Crystal & Space group & System & Theory & Remark & Theoretical direct band gap [eV] & expt. \\
\hline
alpha-P4S3 & Pnma & - & HSEsol & - & 3.43 & - \\
AlSb & - & - & BEEF-vdW & - & 1.27 & smallest direct gap 2.22 eV (single crystal, 300 K, p-type, electroreflectance) \\
inverse spinel Fe2NiO4 & Imma & r2SCAN+U relaxed structure & G₀W₀@r2SCAN+U & - & 2.86 & - \\
orthorhombic PdS2 & - & r2SCAN+rVV10 optimized structure & HSE06 & - & 1.73 & - \\
EuGeLi2S4 & I-42m & - & HSE06 & - & 2.25 & - \\
antifluorite Mg2Ge & Fm-3m & on the r2SCAN structure & G₀W₀@r2SCAN & - & 1.99 & smallest direct gap 1.64 eV (antifluorite, E0 transition at k = 0, tentative assignment, electroreflectance) \\
monoclinic O3W & P2_1/c & geometry: r2SCAN & PBEsol-1/2 & - & 3.28 & smallest direct gap 3.5 eV (direct optical gap, photoelectrochemical) \\
hexagonal La2O2S & - & - & vdW-DF3-opt2 & - & 3.09 & - \\
zinc-blende ClCu & - & - & PBE+D3 & - & 0.62 & band gap 3.39 eV (2 K) \\
EuK2Se5Si & P2_1/c & - & r2SCANh & - & 1.48 & band gap 2.0 eV (monoclinic) \\
Mn3S12Sb4Sm2 & C2/m & geometry: r2SCAN & LC-ωPBE & 4f levels left out & 6.29 & optical gap 1.5 eV \\
half-Heusler HfPdSn & F-43m & - & PBE0 & - & 2.40 & - \\
HI3O9Sr & P2_1/c & geometry: r2SCAN & HSE06 with spin-orbit coupling & - & 4.53 & - \\
CdI2-type GeI2 & P-3m1 & on the r2SCAN+rVV10 structure & G₀W₀@r2SCAN & - & 2.91 & band gap 2.59 eV (optical measurement) \\
Ba2SmInSe5 & Cmc21 & on the r2SCAN+rVV10 structure & G₀W₀@PBE & 4f levels left out & 2.17 & - \\
marcasite-type OsP2 & Pnnm & on the r2SCAN structure & DD-RSH-CAM with spin-orbit coupling & - & 1.57 & - \\
LaOBr & P4/nmm & - & revPBE+D3 & - & 3.68 & optical gap 5.35 eV (powder, diffuse reflectance edge) \\
GaInO3 II & - & geometry: r2SCAN & B3LYP & - & 3.81 & GaInO3 (β-Ga2O3 type, C2/m): band gap 3.3 eV (approximate) \\
BaO6SrTi2 & Fm-3m & geometry: r2SCAN & HSE06 & - & 3.27 & BaO6SrTi2 (alloy, Pm-3m): smallest direct gap 3.96 eV (film, optical transmittance) \\
Ga4S7Sn & Pc & geometry: r2SCAN & HISS & - & 3.88 & band gap 3.1 eV \\
spinel Ag2O4W & - & geometry: r2SCAN & DD-r2SCANH with spin-orbit coupling & - & 4.10 & band gap 3.21 eV (powder, diffuse reflectance) \\
FePS3 & C2/m & r2SCAN+rVV10 optimized structure & LC-ωPBE & - & 7.77 & - \\
Na2O13Ti6 & C2/m & - & r2SCAN+rVV10 & - & 3.48 & band gap 3.5 eV (powder) \\
sapphire (Al2O3) & - & - & HSEsol & - & 8.29 & band gap 8.8 eV \\